First-principles data

Formula & Symmetry & Case & Theory & Remark & Result & observed \\
\hline
Al$_{2}$GaInN$_{4}$ & P3m1 & -2% biaxial strain in the (0001) plane & DFT-PBE & - & conduction-band effective mass 0.20 m0 & - \\
wurtzite OZn & - & at 4 GPa & DFT-PBEsol & doubtful & mean electronic dielectric constant ε$_{∞}$ 5.542 & OZn (wurtzite, P63mc) at ambient pressure: electronic permittivity 3.75 \\
CdSe$_{4}$Zn$_{3}$ & Pmm2 & +1.2% biaxial strain in the (100) plane & HSE06@PBE & - & calculated E$_{g}$ 1.64 eV & CdSe4Zn3 (alloy, F-43m): band gap 2.46 eV (film, 15 K, photoluminescence) \\
CdO$_{3}$V & Cmcm & started as Cmc21 & DFT-PBEsol & - & maximum atom-resolved spin moment 0.965 μB; total energy with respect to the Cmcm structure 0.00 meV per atom & - \\
Al$_{3}$AsP$_{2}$ & P3m1 & - & DFT-PBE & - & conduction-band effective mass 0.32 m0 & - \\
ε-NTa & P$\bar{6}$2m & -3% biaxial strain in the (0001) plane, other dimensions held & DFT (LDA) & - & calculated E$_{g}$ 0.00 eV & unstrained NTa (ε, hexagonal, P-62m): band gap 0 eV (a metal, no gap) \\
CsCl-type YZn & - & - & DFT-PBEsol & - & mass per unit volume 5.889 g/cc; mean NN distance 3.046 Å; a 3.517 Å; average of the 8 shortest interatomic distances from the Zn site 3.046 Å & a = 3.577 Å \\
Ge2Ga2Te5 & P-3m1 & -2.4% biaxial strain in the (0001) plane & r²SCAN+rVV10 & - & calculated E$_{g}$ 0.00 eV & - \\
Ba2LaNbO6 & C2/m & - & DFT-PBEsol & without LO-TO splitting & highest phonon wavenumber at q = 0 (without LO–TO splitting) 754 cm-1 & - \\
Al$_{2}$InN$_{3}$ & Cm & +1.6% biaxial strain in the (100) plane & DFT-PBE & - & calculated direct gap E$_{g}$,dir 1.745 eV & - \\
CSiSn$_{2}$ & Pmm2 & on the lattice of Ge2SiC & DFT-PBE & - & calculated E$_{g}$ 0.00 eV & - \\
SiGe & Ama2 & -1.6% uniaxial strain along [100] & Tersoff (force field) & - & softest optical mode frequency at q = 0 (negative if unstable) 126.2 cm-1 & - \\
MoSSe & - & ultrathin sheet, +2% biaxial strain in its plane & DFT-PBE & - & energy relative to the unstrained structure 10.53 meV per atom; mean in-plane 2D stress (positive = tensile) 2.765 N/m & - \\
Ca2MnZn2Ga9 & C222 & - & DFT-PBE & - & maximum atom-resolved spin moment 3.310 μB & - \\
AlGa$_{3}$Ir$_{4}$ & Im$\bar{3}$m & - & PET-MAD-S 1.6 (machine-learned potential) & - & V/N 13.7 Å^3/atom & - \\
ZnCl2 & R-3m & - & rev-vdW-DF2 & - & mass per unit volume 3.552 g/cc; mean NN distance 2.473 Å; a 3.562 Å; length of lattice vector c 17.39 Å; average of the 6 shortest interatomic distances from the Zn site 2.473 Å & ZnCl2 (α, I-42d): density 2.91 g/cm³ \\